First-principles data

Compound & Space group & Case & Theory & Remark & Result & experiment \\
\hline
ZrSn2S2Te2Se2 & #12 & - & rev-vdW-DF2 & - & mean distance d_avg of the 6 nearest atoms from the Zr site 2.780 Å & - \\
ZrPt3Se6Te2 & #156 & - & PET-OMat-S (machine-learned potential) & doubtful: it includes the strain energy of another functional's geometry & formation enthalpy -0.61 eV/atom & - \\
vanadium tetraphosphide & #15 & (100)-plane biaxial strain: +0.5% & r2SCAN & - & lattice parameter a 5.236 Å; b-axis length 11.01 Å; unit-cell edge length c 5.870 Å; crystallographic density D_x 3.671 g/cc; average nearest-neighbor distance 2.235 Å; shortest V–neighbor distance in the first coordination shell 2.345 Å & VP4 (C2/c): a = 5.259, b = 10.997, c = 5.879 Å (structure refinement, on the paper's own axes) \\
C12H6N2O2S2 & #14 & external pressure of 6 GPa & PET-MAD-S 1.6+D3(BJ) (machine-learned potential) & - & volume 9.2 Å3/atom & C12H6N2O2S2 (P21/c) at ambient pressure: volume 11.47 Å³/atom (171 K, diffraction) \\